barium nickel tantalate (P3̄m1) was studied in PBE, where its largest site-resolved magnetic moment equals 1.60 μ_B, its magnetisation μ0M equals 0.00 T and its energy advantage of parallel spin alignment over the best alternative arrangement equals -3 meV per magnetic atom.
Within r2SCAN+rVV10, CsHg₃Cl₆ (I4/mmm) (remark: the magnetic order is undecided) is found to have a largest site-resolved magnetic moment of 0.19 μ_B, a magnetisation μ0M of 0.01 T, a magnitude of the spin polarization at the Fermi level of 62 % and an energy advantage of parallel spin alignment over the best alternative arrangement of 0.0 meV per magnetic atom.
Within PBE+U, CdMnV₂O₆ (P2₁/m) is found to have a largest site-resolved magnetic moment of 4.08 μ_B, a magnetisation μ0M of 0.51 T and an energy advantage of parallel spin alignment over the best alternative arrangement of 4 meV per magnetic atom.
UPtAs (P6₃/mmc) was studied in r2SCAN (remark: the magnetic order is undecided), where its largest site-resolved magnetic moment equals 2.60 μ_B, its magnetisation μ0M equals 0.55 T, its magnitude of the spin polarization at the Fermi level equals 85 % and its energy advantage of parallel spin alignment over the best alternative arrangement equals 4 meV per magnetic atom.
Within PBE, MnFe₂Co₂ (Cmcm) is found to have a largest site-resolved magnetic moment of 2.17 μ_B, a magnetisation μ0M of 0.00 T, a magnitude of the spin polarization at the Fermi level of 0.0 % and an energy advantage of parallel spin alignment over the best alternative arrangement of -61 meV per magnetic atom.
Within r2SCAN+U, Li₄CoSnO₆ (C2) is found to have a largest site-resolved magnetic moment of 1.06 μ_B, a magnetisation μ0M of 0.00 T and an energy advantage of parallel spin alignment over the best alternative arrangement of -1 meV per magnetic atom.
Mn2CoGe2 (C2/m) was studied in r2SCAN, where its largest site-resolved magnetic moment equals 3.58 μ_B, its magnetisation μ0M equals 1.21 T, its magnitude of the spin polarization at the Fermi level equals 36 % and its energy advantage of parallel spin alignment over the best alternative arrangement equals 16.1 meV per magnetic atom.
Within r2SCAN+rVV10, Rb₂Fe₃Te₄ (Ibam) is found to have a largest site-resolved magnetic moment of 3.28 μ_B, a magnetisation μ0M of 0.00 T and an energy advantage of parallel spin alignment over the best alternative arrangement of -145 meV per magnetic atom.
Within r2SCAN, BiFeS2Cl (Pnma) is found to have a largest site-resolved magnetic moment of 3.43 μ_B, a magnetisation μ0M of 0.00 T and an energy advantage of parallel spin alignment over the best alternative arrangement of -39 meV per magnetic atom.
Within r2SCAN, K₂CrMnP₂ (Pccm) is found to have a largest site-resolved magnetic moment of 3.81 μ_B, a magnetisation μ0M of 0.00 T, a magnitude of the spin polarization at the Fermi level of 0.0 % and an energy advantage of parallel spin alignment over the best alternative arrangement of -291 meV per magnetic atom.
Zr₂RuIrSn₂ (P4̄m2) was studied in r2SCAN, where its largest site-resolved magnetic moment equals 0.20 μ_B, its magnetisation μ0M equals 0.12 T, its magnitude of the spin polarization at the Fermi level equals 6 % and its energy advantage of parallel spin alignment over the best alternative arrangement equals 3 meV per magnetic atom.
Within r2SCAN, copper pyrophosphate (C2/m) is found to have a largest site-resolved magnetic moment of 0.68 μ_B, a magnetisation μ0M of 0.00 T and an energy advantage of parallel spin alignment over the best alternative arrangement of -26.6 meV per magnetic atom.
Within r2SCAN+U, Ba₂CoO₄ (P2₁/c) is found to have a largest site-resolved magnetic moment of 2.94 μ_B, a magnetisation μ0M of 0.00 T and an energy advantage of parallel spin alignment over the best alternative arrangement of -9 meV per magnetic atom. In experiments on it, the ordered moment is 2.69 μB (for Co, at 5 K, by neutron diffraction, on a single crystal).
Within r2SCAN+rVV10, CuSb2Xe4F20 (I-4) (remark: the magnetic order is undecided) is found to have a largest site-resolved magnetic moment of 0.77 μ_B, a magnetisation μ0M of 0.02 T and an energy advantage of parallel spin alignment over the best alternative arrangement of 0.0 meV per magnetic atom.
Within r2SCAN+rVV10, K₂CrS₂ (Ibam) is found to have a largest site-resolved magnetic moment of 3.12 μ_B, a magnetisation μ0M of 0.00 T and an energy advantage of parallel spin alignment over the best alternative arrangement of -144.5 meV per magnetic atom.
Within r2SCAN+U, MnPd₂O₄ (I4₁/amd) is found to have a largest site-resolved magnetic moment of 3.92 μ_B and a magnetisation μ0M of 0.41 T.
Cs₂Fe₂TiO₅ (P4̄2₁m) was studied in r2SCAN+U, where its largest site-resolved magnetic moment equals 3.22 μ_B, its magnetisation μ0M equals 0.00 T and its energy advantage of parallel spin alignment over the best alternative arrangement equals -44 meV per magnetic atom.
K₃Ir₂O₇ (I4/mmm) was studied in r2SCAN, where its largest site-resolved magnetic moment equals 0.86 μ_B, its magnetisation μ0M equals 0.00 T and its magnitude of the spin polarization at the Fermi level equals 0.0 %.
KMnCl₄ (R3̄) was studied in PBE, where its largest site-resolved magnetic moment equals 3.45 μ_B, its magnetisation μ0M equals 0.27 T and its energy advantage of parallel spin alignment over the best alternative arrangement equals 18 meV per magnetic atom.
Within r2SCAN, MnAu₂ (I4/mmm) (remark: the magnetic order is undecided) is found to have a largest site-resolved magnetic moment of 4.15 μ_B, a magnetisation μ0M of 0.98 T, a magnitude of the spin polarization at the Fermi level of 14 % and an energy advantage of parallel spin alignment over the best alternative arrangement of 2 meV per magnetic atom. In experiments on MnAu2 (I4/mmm), the ordered moment is 3 μB (CaC2 type, for Mn) and the saturation moment per atom is 1.16 μB (in a saturating field, field-induced ferromagnetic state, above 20 kOe).
modderite (cobalt arsenide) was studied in PBE, where its largest site-resolved magnetic moment equals 0.27 μ_B, its magnetisation μ0M equals 0.11 T, its magnitude of the spin polarization at the Fermi level equals 23 % and its energy advantage of parallel spin alignment over the best alternative arrangement equals 2 meV per magnetic atom.
EuRu2As2 (I4/mmm) was studied in r2SCAN, where its largest site-resolved magnetic moment equals 6.82 μ_B, its magnetisation μ0M equals 0.86 T, its magnitude of the spin polarization at the Fermi level equals 32 % and its energy advantage of parallel spin alignment over the best alternative arrangement equals 8 meV per magnetic atom. Measurements on it find a saturation moment per atom of 1.352 μB (polycrystal, 2 K, SQUID magnetometry in 10 kOe).
Within r2SCAN+U, NiMn₂Cl₆ (P1̄) is found to have a largest site-resolved magnetic moment of 4.47 μ_B, a magnetisation μ0M of 0.60 T and an energy advantage of parallel spin alignment over the best alternative arrangement of -21.4 meV per magnetic atom.
Fe₃PdN (Pm3̄m) was studied in r2SCAN+rVV10, where its largest site-resolved magnetic moment equals 2.68 μ_B, its magnetisation μ0M equals 1.81 T, its magnitude of the spin polarization at the Fermi level equals 80 % and its energy advantage of parallel spin alignment over the best alternative arrangement equals 118 meV per magnetic atom.
Within r2SCAN, BaMnCuP2 (Cmme) is found to have a largest site-resolved magnetic moment of 3.28 μ_B, a magnetisation μ0M of 0.00 T, a magnitude of the spin polarization at the Fermi level of 0.0 % and an energy advantage of parallel spin alignment over the best alternative arrangement of -93.6 meV per magnetic atom.
Mn3OsH (P63/mmc) was studied in r2SCAN, where its largest site-resolved magnetic moment equals 3.11 μ_B, its magnetisation μ0M equals 0.00 T and its magnitude of the spin polarization at the Fermi level equals 0.0 %.
La₃EuO₄Se₂ (P3m1) was studied in r2SCAN (remark: the magnetic order is undecided), where its largest site-resolved magnetic moment equals 6.08 μ_B, its magnetisation μ0M equals 0.35 T, its magnitude of the spin polarization at the Fermi level equals 81 % and its energy advantage of parallel spin alignment over the best alternative arrangement equals 0.0 meV per magnetic atom.
Na₂CoO₃ (Cmc2₁) was studied in r2SCAN+rVV10, where its largest site-resolved magnetic moment equals 2.80 μ_B, its magnetisation μ0M equals 0.00 T and its energy advantage of parallel spin alignment over the best alternative arrangement equals -309 meV per magnetic atom.
ordered MnBr₀.₅Cl₁.₅ (P3̄m1) was studied in PBE, where its largest site-resolved magnetic moment equals 4.36 μ_B, its magnetisation μ0M equals 0.42 T and its energy advantage of parallel spin alignment over the best alternative arrangement equals -56 meV per magnetic atom.
La2Fe2S5 (Cmc21) was studied in r2SCAN, where its largest site-resolved magnetic moment equals 3.39 μ_B, its magnetisation μ0M equals 0.00 T and its energy advantage of parallel spin alignment over the best alternative arrangement equals -13 meV per magnetic atom.
MnMo₅O₁₂ (P1̄) was studied in r2SCAN+U, where its largest site-resolved magnetic moment equals 3.64 μ_B, its magnetisation μ0M equals 0.74 T, its magnitude of the spin polarization at the Fermi level equals 100 % and its energy advantage of parallel spin alignment over the best alternative arrangement equals 33 meV per magnetic atom.
NbFe₆Ge₆ (P6/mmm) was studied in PBE, where its largest site-resolved magnetic moment equals 2.06 μ_B, its magnetisation μ0M equals 0.00 T, its magnitude of the spin polarization at the Fermi level equals 0.0 % and its energy advantage of parallel spin alignment over the best alternative arrangement equals -47 meV per magnetic atom. When it is measured, the ordered moment is 2.05 μB (for Fe, 2 K, powder neutron diffraction).